{"compound": "SbAs", "space_group": "C2/m", "method": "HSE", "bandgap calculated with spin–orbit coupling (SOC) [eV]": 0.00, "measured": "SbAs (R3m): band gap = 0 eV (metallic, no gap)"}
{"compound": "Zr3HfN", "space_group": "Cm", "method": "r²SCAN", "bandgap calculated with spin–orbit coupling (SOC) [eV]": 0.00}
{"compound": "CrPa8S17", "space_group": "C2/m", "method": "r²SCAN", "bandgap calculated with spin–orbit coupling (SOC) [eV]": 0.00}
{"compound": "In2Pt4LaCa", "space_group": "P-6m2", "method": "r²SCAN", "bandgap calculated with spin–orbit coupling (SOC) [eV]": 0.00}